GFN1-xTB (tight binding) predicts that SnGe3 in P-3m1 (remark: without LO-TO splitting) has a top optical phonon of 246 cm⁻¹.

GFN1-xTB (tight binding) gives V4CN3 in Pm-3m (remark: without LO-TO splitting) a top optical phonon of 505 cm⁻¹.

LDA predicts that a two-dimensional (2D) nanosheet of Ca2CuO2Br2 (in-plane εxx = εyy = +1.6%) (remark: without LO-TO splitting) has a top optical phonon of 622 cm⁻¹.

PBEsol gives C40 CrSi2 (under 3 GPa) (remark: without LO-TO splitting) a top optical phonon of 493 cm⁻¹. Experimentally, CrSi2 (P6422) at ambient pressure has a highest zone-centre phonon of 456 cm⁻¹ (single crystal, 295 K, circularly polarised Raman).

PET-OMat-S (machine-learned potential) gives Hg4Zn4S7Se in P3m1 (-3% uniaxial strain along [0001]) (remark: without LO-TO splitting) a top optical phonon of 323 cm⁻¹.

PBE gives a two-dimensional (2D) nanosheet of ZrS2 (remark: without LO-TO splitting) a top optical phonon of 334 cm⁻¹.

PBEsol gives TiSi in Cmmm ([010] axis strained uniaxially by +1%) (remark: without LO-TO splitting) a top optical phonon of 367 cm⁻¹.

PET-OMat-S (machine-learned potential) predicts that AuCuV2S4 in P-6m2 (remark: without LO-TO splitting) has a top optical phonon of 479 cm⁻¹.

MACE-MPA-0 (machine-learned potential) gives CoAu2CdZn4 in R-3m (remark: without LO-TO splitting) a top optical phonon of 179 cm⁻¹.

LDA gives LiAlS2 in R-3m (remark: without LO-TO splitting) a top optical phonon of 474 cm⁻¹.

PBEsol predicts that Sr2ZrTiO6 in P4mm (remark: without LO-TO splitting) has a top optical phonon of 786 cm⁻¹.

GFN1-xTB (tight binding) predicts that ordered In0.5Al0.5P in P-4m2 (+1.6% biaxial strain parallel to (001)) (remark: without LO-TO splitting) has a top optical phonon of 355 cm⁻¹.

MACE-MPA-0 (machine-learned potential) gives SrTiO3 in P4mm (remark: without LO-TO splitting) a top optical phonon of 548 cm⁻¹. As measured, SrTiO3 (cubic perovskite, Pm-3m) has a highest zone-centre phonon of 544 cm⁻¹ (single crystal, 300 K, infrared ellipsometry).

MACE-MPA-0 (machine-learned potential) gives CdZn3SeTe3 in Pmm2 (remark: without LO-TO splitting) a top optical phonon of 184 cm⁻¹.

PBEsol gives Zr2CN in P4/mmm (remark: without LO-TO splitting) a top optical phonon of 523 cm⁻¹.

r²SCAN gives Heusler Rh2CuSn (+2.4% biaxial strain parallel to (001)) (remark: without LO-TO splitting) a top optical phonon of 203 cm⁻¹.

rigid-ion Morse (force field) gives MgSc2GeO6 in P21/c (remark: without LO-TO splitting) a top optical phonon of 843 cm⁻¹.

r²SCAN predicts that a two-dimensional (2D) nanosheet of CuBrCl (remark: without LO-TO splitting) has a top optical phonon of 311 cm⁻¹.

PBE predicts that MoRu in P-6m2 (-2.4% biaxial strain parallel to (0001)) (remark: without LO-TO splitting) has a top optical phonon of 150 cm⁻¹.

PET-OMAD-S+D3(BJ) (machine-learned potential) predicts that ordered AlTe0.5Se0.5 in P-6m2 (remark: without LO-TO splitting) has a top optical phonon of 445 cm⁻¹.

r²SCAN predicts that cubic Na2MoO4 (+1% biaxial strain parallel to (001)) (remark: without LO-TO splitting) has a top optical phonon of 906 cm⁻¹. Experimentally, unstrained Na2MoO4 (cubic spinel, Fd-3m) has a highest zone-centre phonon of 888 cm⁻¹ (powder, 300 K, Raman spectroscopy).

MACE-MPA-0 (machine-learned potential) gives IrSnO4 in Cmmm (remark: without LO-TO splitting) a top optical phonon of 682 cm⁻¹.

PBEsol predicts that ordered Sc0.5Al0.5N in R-3m ([11-20] axis strained uniaxially by +1%) (remark: without LO-TO splitting) has a top optical phonon of 677 cm⁻¹.

PBEsol predicts that Rb4HCl3 in P4/mmm (-0.5% biaxial strain parallel to (100)) (remark: without LO-TO splitting) has a top optical phonon of 547 cm⁻¹.

GFN1-xTB (tight binding) gives Al4PAs2Sb in Pm ((010) biaxial strain, ε∥ = -2.25%, ε⊥ = 0) (remark: without LO-TO splitting) a top optical phonon of 461 cm⁻¹.

PBE+D3(BJ) gives AlCl3 in C2/m (-1% biaxial strain in the (001) plane) (remark: without LO-TO splitting) a top optical phonon of 450 cm⁻¹.

SevenNet-0 (machine-learned potential) gives Ca2AgInO4 in P4/mmm (remark: without LO-TO splitting) a top optical phonon of 787 cm⁻¹.

PET-OMat-S (machine-learned potential) predicts that GdCuSb in P63/mmc (remark: without LO-TO splitting) has a top optical phonon of 225 cm⁻¹.

PBEsol predicts that RbAgI2 in P-3m1 (remark: without LO-TO splitting) has a top optical phonon of 97 cm⁻¹.

SevenNet-l3i5 (machine-learned potential) predicts that Lu2Pb2O7 in C2/m (remark: without LO-TO splitting) has a top optical phonon of 713 cm⁻¹.

MACE-MPA-0 (machine-learned potential) gives hcp Rb in P63/mmc (remark: without LO-TO splitting) a top optical phonon of 49 cm⁻¹.

PBEsol predicts that HfZrO4 in P-4m2 (-0.8% uniaxial strain along [110]) (remark: without LO-TO splitting) has a top optical phonon of 663 cm⁻¹.